crystal & symmetry & system & theory & remark & result & measured \\
\hline
Mn2PCl & P3m1 & spins ferromagnetic & revPBE & - & net spin moment 1.55 μ_B/atom & - \\
PtCu2Al & C2/m & - & PBE & - & average volume per atom 13.6 Å^3/atom & - \\
fluorite-type CoSi2 & Fm-3m & at 12 GPa & PBE & - & average volume per atom 12.1 Å^3/atom & CoSi2 (Fm-3m) at ambient pressure: volume 12.87 Å³/atom (diffraction) \\
monoclinic Ni₂Co₃Si₁₀ & C2/m, no. 12 & +2% uniaxial strain along [010] & PBE & - & maximum distance from Si to its first-shell neighbors 2.729 angstrom; average lateral strain -0.558 % & - \\
tetragonal Hf₂CaBaO₆ & I4̄2m, no. 121 & - & PBE & - & average volume per atom 14.0 Å^3/atom & - \\
orthorhombic Au₂RhEuSi₂ & Cmmm, no. 65 & - & PBE+U & - & average volume per atom 18.8 Å^3/atom & - \\
hexagonal Al₃Ta₂C₄ & P6₃/mmc, no. 194 & - & MACE-MPA-0 (machine-learned potential) & - & Hill-averaged shear modulus GH 125.4 GPa; modulus of elasticity (Hill average) 319.6 GPa; C11 455.3 GPa; C12 187.9 GPa; C13 145.5 GPa; C33 309.2 GPa & - \\
cubic Cd₈Ir₄Gd₃ & Fm3̄m, no. 225 & - & PBE+U & - & average volume per atom 20.9 Å^3/atom & - \\
trigonal AlInSb₂ & P3m1, no. 156 & -1% uniaxial strain along [11-20] & PBEsol+D3(BJ) & doubtful: the gap is so narrow that the bands may be inverted & direction-averaged hole mass mh (harmonic mean) 0.068 m_0 & - \\
monoclinic Zn₃MgO₄ & Cm, no. 8 & - & vdW-DF2 & - & average volume per atom 13.0 Å^3/atom & - \\
LaAgOS & P4/nmm & - & HSE06 & - & calculated band-gap energy 2.39 eV & - \\
rhombohedral AlGa₃Se₆ & R3, no. 146 & - & PBE & doubtful: it includes the strain energy of another functional's geometry & E_f -0.48 eV/atom & - \\